According to GGA-PBEsol, ordered ZnS0.625Se0.375 [P3m1] has a unit-cell parameter a of 3.863 Å, a c-axis length of 25.29 Å, a crystallographic density Dx of 4.676 g cm⁻³ and an avg. NN distance rNN of 2.342 Å.
According to GGA-PBEsol, Ni2GeSi [Pmn21] (-1% uniaxial strain along [010]) has a unit-cell parameter a of 3.395 Å, a lattice parameter b of 5.198 Å, a c-axis length of 5.633 Å, a crystallographic density Dx of 7.286 g cm⁻³, an avg. NN distance rNN of 2.291 Å and a shortest center-to-vertex distance in the Ge coordination polyhedron of 2.328 Å.
At the MACE-MPA-0 (machine-learned potential) level, AlB2-type NbB2 [P6/mmm] shows an enthalpy of formation of -0.7 eV atom⁻¹. When it is measured, the formation enthalpy is -180 kJ/mol (give or take 0.016, one of five measurements, from −0.60 to −0.85 eV, at 298 K).
According to r²SCAN, C4 Hf5 Ta1 [P-3m1] (lattice parameters set to Hf5VC4 values) (remark: doubtful: the k-mesh, or the interpolation on it, may be too coarse) has a D(E) averaged from about 0.2 eV below to about 0.2 eV above EF of 0.335 states/eV per atom.
At the LDA level, ordered Sc0.5Ga0.5N [P4/mmm] (uniaxially strained by -1.6% along [100]) shows an elastic strain energy of 3.310 meV per atom and a uniaxial tensile stress (negative in compression) of -6.577 GPa.
According to PBE0@PBE, rock salt SrS has a computed minimum direct band gap of 4.777 eV. In the lab, SrS (Fm-3m) shows a smallest direct gap of 4.83 eV (NaCl type, single crystal, 2 K, direct gap at X point).
According to PET-MAD-S 1.6 (machine-learned potential), ordered Ta0.5Nb0.5P [P-6m2] has a softest optical mode frequency at q = 0 (negative if unstable) of 172.1 1/cm.
At the GGA-PBE level, C40 CrSi2 (under 4.5 GPa) (remark: without LO-TO splitting) shows a top zone-centre optical mode of 482 1/cm. Experiment gives CrSi2 (P6222) a highest zone-centre phonon of 456 cm⁻¹ (the highest Raman-active mode, at 295 K, by Raman spectroscopy, on a single crystal).
At the PET-MAD-S 1.6 (machine-learned potential) level, wurtzite Si0.5Ge0.5 [P63mc] shows a GH of 49.00 GPa, a VRH-averaged elastic modulus E of 122.1 GPa and an energy relative to the P3m1 phase of 4.95 meV per atom.
At the GGA-PBEsol level, NbWMo [P3m1] (at 2 GPa) shows a D(E) averaged from about 0.2 eV below to about 0.2 eV above EF of 0.484 states/eV per atom and an average vF of 8.042 10⁵ m/s.
According to GGA-PBE, Al1 Ga2 In1 O6 [R3] (-4.5% [1-100] uniaxial strain, lateral dimensions fixed) has an elastic strain energy of 24.98 meV per atom and a uniaxial tensile stress (negative in compression) of -17.21 GPa.
According to r²SCAN, Al8 Mo3 [C2/m] (uniaxially strained by -3% along [010]) has a D(E) averaged from about 0.4 eV below to about 0.4 eV above EF of 0.197 states/eV per atom, an elastic strain energy of 9.204 meV per atom and a uniaxial tensile stress (negative in compression) of -6.530 GPa.
According to GGA-PBE, T′-Pr2CuO4 [I4/mmm] (-0.5% biaxial strain in the (001) plane) has a cell volume per atom of 13 A^3/atom. Experimentally, unstrained Pr2CuO4 (I4/mmm) has a volume of 13.69 Å³/atom (diffraction).
According to GGA-PBEsol, GaAlN2 [P3m1] has an electron band mass of 0.24 mₑ.
At the GGA-PBE level, O9 Pb3 Ti2 Zr1 [Pm] (-0.8% isotropic strain within the (010) plane) shows a longest O–neighbour distance in the first coordination sphere of 2.112 Å and a (010) out-of-plane strain of 0.610 %.
At the LAK level, InMnF3 [R3m] shows a net magnetization of 1.0 Bohr magnetons per atom.